First-principles data

ZrS2 (zirconium disulphide) (space group P-3m1)
functional: r2SCAN+rVV10
bulk modulus: 38 GPa
experimental value: bulk modulus = 32.7 GPa (powder, synchrotron XRD without pressure medium)